First-principles data

DFT-PBEsol predicts that wurtzite CuCl (P63mc) has a cell volume per atom of 18.7 Å^3/atom. Experimentally, it has a volume of 21.25 Å³/atom (diffraction).

DFT (r2SCAN) predicts that germanium on the gallium site in indium gallium selenide InGaSe3 (R3c) (12.5% Ge substitution) has a D(E) averaged from about 0.4 eV below to about 0.4 eV above E_F of 0.071 states/eV per atom.